Simulation summary

[DFT-PBEsol] PtNiSi2 [Pmn21]: volume = 13.4 Å³ per atom
[RPBE] TaTe4 [P4/mcc]: volume = 31.7 Å³ per atom; vs measured: TaTe4 (P4cc): volume 28.89 Å³/atom (diffraction)
[DFT-PBE] hafnium germanate (HfGeO4) [#216] (remark: doubtful): volume = 25.7 Å³ per atom; vs measured: HfGeO4 (I41/a): volume 10.34 Å³/atom (diffraction)
[PET-OMat-S (machine-learned potential)] AlBPN [#26]: volume = 11.7 Å³ per atom
[DFT-PBEsol] Co2Ti2SbAs [#115]: volume = 15.3 Å³ per atom
[DFT-PBEsol] rock-salt ZrN [Fm-3m]: volume = 11.8 Å³ per atom; vs measured: volume 11.99 Å³/atom (diffraction)
[DFT-PBEsol] Nb2TaK3O9 [#38]: volume = 12.8 Å³ per atom
[DFT (r2SCAN)] SnLi2N2 [#164]: volume = 10.0 Å³ per atom